Computed values

Task: estimate the evGW0@r²SCAN result for NiAs-type BaO (P63/mmc).
Answer: theoretical bandgap energy 3.94 eV
In experiments on BaO (Fm-3m), the band gap is 4.2 eV (single crystal).

Q: What does HSE06 give for RuSi (ruthenium monosilicide) (Fm-3m) (remark: doubtful: it includes the strain energy of another functional's geometry)?
A: The relative energy E_rel (reference: P4/nmm structure) is 582.5 meV/atom.

Q: What does r²SCAN give for Fe2 Pd7 Pt3 (C2/m)?
A: The net magnetization is 0.83 μ_B/atom.

Task: estimate the MS-PBEl result for 1T-NbSe2 (P-3m1).
Answer: density of electronic states g(E) within roughly 0.2 eV on either side of the Fermi level 0.588 states/eV per atom and average Fermi velocity 4.682 10⁵ m/s

Task: estimate the MACE-MPA-0 (machine-learned potential) result for Cr3 Ge2 Mn3 (R32).
Answer: lowest zone-center optical phonon frequency (negative if imaginary) 127.5 cm⁻¹

Task: estimate the LDA result for PtSn4 (Ccce) (+1.5% shear strain between [010] and [001]).
Answer: theoretical bandgap energy 0.00 eV
In the lab, unstrained PtSn4 (orthorhombic PtSn4 type, Ccce) shows a band gap of 0 eV (metallic, no gap).

Task: estimate the r²SCAN result for Au2 Ba1 Si1 (R3m).
Answer: E_f -0.43 eV per atom

Task: estimate the rev-vdW-DF2 result for As2 Sb2 Te3 (Pm) (at 1.5 gigapascals).
Answer: V/N 28.1 Å^3/atom

Task: estimate the AK13 result for CaZrN2O8 (P-3).
Answer: mean high-frequency relative permittivity 3.519, polarization-averaged long-wavelength refractive index 1.876 and optical anisotropy Δn (ne − no) 0.004

Q: What does HSE06 give for Li3SbS3 (lithium thioantimonite) (R-3) ((0001) biaxial strain, ε = -1%)?
A: The theoretical bandgap energy is 2.65 eV.

Q: What does SevenNet-l3i5 (machine-learned potential) give for hcp lutetium (+0.75% [11-20] uniaxial strain)?
A: The lowest zone-center optical phonon frequency (negative if imaginary) is 56.66 cm⁻¹.

Q: What does HSE06 give for K2Li2HfSe4 (C2/m) (remark: doubtful)?
A: The hole effective mass (harmonic mean over directions) is 0.560 m₀.